DFT results

Within LDA, Ba2TiPtO6 (Fm-3m) is found to have a min. optical phonon freq. at Γ (imag. as negative) of 134.9 cm⁻¹.

Measurements on PdAu (alloy, Fm-3m) find a resistivity of 23.53 μΩ cm (293 K, recommended value from a critical evaluation of measurements). hexagonal PdAu (P6̄m2) was studied in PBEsol, where its phonon-induced electrical resistivity parallel to the basal plane at 300 K equals 4.717 μΩ·cm, its ρ_c (phonon-limited, 300 K) equals 5.968 μΩ·cm, its λ equals 0.162 and its electronic mean free path ℓ at 300 K equals 21.36 nm.

monoclinic WLuSr₂O₆ (C2/m) (shear strain of +4.5% between the [100] and [010] directions) was studied in PET-OMAD-S (machine-learned potential), where its E(ε) − E(0) equals 2.370 meV per atom and its shear stress τ equals 1.469 GPa.

Within HSE06, Pt4AgTi4Cu (Pmm2) is found to have a calculated bandgap of 0.00 eV.

Within WC, rhombohedral Ga₂SbSe (R3̄m) is found to have a density of states within about 0.2 eV of the Fermi energy of 0.366 states/eV per atom and an average v_F of 9.953 10⁵ m/s.

monoclinic Hg₂Cu₄SiGeS₈ (Pm) (uniaxial strain ∥ [100]: +1%) was studied in CHGNet 0.3.0 (machine-learned potential), where its volume equals 20.1 Å³/atom.

Within SevenNet-0 (machine-learned potential), orthorhombic Au₃SF₂ (Immm) is found to have a highest Gamma-point phonon wavenumber of the calculated cell of 225.8 cm⁻¹.

monoclinic V₂TaN (C2/m) was studied in r2SCAN, where its density of states within about 0.2 eV of the Fermi energy equals 0.505 states/eV per atom and its average v_F equals 3.463 10⁵ m/s.

cubic InFe (Pm3̄m) was studied in HSE06, where its calculated bandgap equals 0.00 eV.

Within HSE06, rhombohedral Cu₅W (R32) (remark: doubtful: the cells may be in different spin or electronic states, so their differences needn't come from the stated change) is found to have a density of states within about 0.2 eV of the Fermi energy of 0.311 states/eV per atom.

rhombohedral ordered ZnS₀.₅Te₀.₅ (R3m) was studied in Stillinger-Weber (force field), where its volume equals 24.1 Å³/atom.

tetragonal Al₃NP₂ (P4̄m2) (uniaxial strain ∥ [001]: +3%) was studied in PBEsol (remark: doubtful: the gap is so narrow that the bands may be crossed or inverted), where its calculated bandgap equals 0.13 eV.

cubic ZnAuGe (F4̄3m) was studied in rev-vdW-DF2, where its calculated bandgap equals 0.00 eV.

full-Heusler Co₂TiSi was studied in r2SCAN+SOC, where its density of states within about 0.2 eV of the Fermi energy equals 0.216 states/eV per atom, its maximum atom-resolved spin moment equals 1.151 μ_B and its max. abs. orbital moment on a single atom equals 0.024 μ_B.

rhombohedral InMg₃Ge₈ (R3̄m) was studied in r2SCAN, where its ΔE_f equals 0.03 eV per atom.

orthorhombic Nb (Fddd) ((010)-plane biaxial strain: +1.5%, cell clamped out of plane) was studied in r2SCAN, where its min. optical phonon freq. at Γ (imag. as negative) equals 33.65 cm⁻¹.